DFT results

r2SCAN-L gives Cu6Si2N (Fm-3m) a V/N of 12.0 Å³ per atom.
r²SCAN gives NaInRuH6 (P312) a V/N of 11.2 Å³ per atom.
LAK predicts that TaZnAl2 (I-4m2) has a V/N of 15.9 Å³ per atom.
WC gives Na3AuO (Pm-3m) (biaxially strained by +3% in the (001) plane) a V/N of 19.6 Å³ per atom.
r²SCAN gives cubic rubidium trifluorozincate a V/N of 13.9 Å³ per atom. Experiment gives RbZnF3 (P63/mmc) a volume of 14.50 Å³/atom (diffraction).
PET-OMAD-S (machine-learned potential) predicts that Ta2VB4 (Immm) has a V/N of 9.7 Å³ per atom.
PBEsol gives InGaS2Se (Cm) (biaxially strained by +0.75% in the (001) plane) a V/N of 24.5 Å³ per atom.
vdW-DF2 gives K2WO2F4 (C2/m) a V/N of 15.9 Å³ per atom.